Computed values

Cl5 Ni1 Rb2 in I4mm, tetragonal, (100) surface, 17.6 Å thick film
functional: PBEsol
magnetic moment: 0.12 μB per atom

As2 Ca1 Fe1 Ni1 in I-4m2, tetragonal
functional: r2SCAN
remark: not the ground state
magnetic moment: 0.50 μB per atom
expt.: As2 Ca1 Fe1 Ni1 (alloy, I4/mmm): saturation moment per atom = 0.04 μB (1.8 K, SQUID magnetization isotherm)

Co1 Pt2 in Cmcm, orthorhombic, (001) surface, 7.6 Å thick film
functional: LDA
magnetic moment: 0.83 μB per atom

Ca2 Mn1 O4, thin film exposing the (010) face, ca. 14 Å thick, in the ordered crystal's own setting, outermost Ca sites occupied by Pb
functional: HSEsol
magnetic moment: 0.43 μB per atom

double perovskite La2CoMnO6 in P2_1/c, monoclinic, (010) surface, 8.1 Å thick film
functional: PBEsol
magnetic moment: 0.49 μB per atom

Fe6 Ni5 Pd1 in Cmmm, orthorhombic
functional: r2SCAN
magnetic moment: 1.76 μB per atom

Co3 Ni2 Pt1 in I4_1/amd, tetragonal, (001) surface, 15.8 Å thick film
functional: r2SCAN
magnetic moment: 1.29 μB per atom

Ag2 Co5 Cu1 Ni4 in Cm, monoclinic
functional: r2SCAN
magnetic moment: 1.01 μB per atom

Fe5 Si1 in Cmmm, orthorhombic, (010) surface, 11.8 Å thick film
functional: PBEsol
magnetic moment: 1.51 μB per atom

Co2 Se2 Tl1 in I4/mmm, tetragonal
functional: LDA
magnetic moment: 0.28 μB per atom

Ag1 Co1 Cu1 Ni3 Sn2 in Pm, monoclinic
functional: r2SCAN
magnetic moment: 0.23 μB per atom

Mn3 Ni2 Re3 Si8 Y4 in I-42m, tetragonal
functional: HSE06
magnetic moment: 0.58 μB per atom

Co1 Ti4 Zr1 in P4/mmm, tetragonal
functional: HSEsol
magnetic moment: 0.07 μB per atom

FeCoRu2Ga4 in I4mm
functional: r²SCAN+rVV10
remark: doubtful
magnetic moment: 0.24 μB per atom

Co2 Fe3 Ni1 in P3m1, trigonal, (11-20) surface, 4.9 Å thick film
functional: PBEsol
remark: not the ground state
magnetic moment: 2.04 μB per atom

CoAlF6 in R-3, (10-10) surface, 7.2 Å film
functional: LDA
magnetic moment: 0.50 μB per atom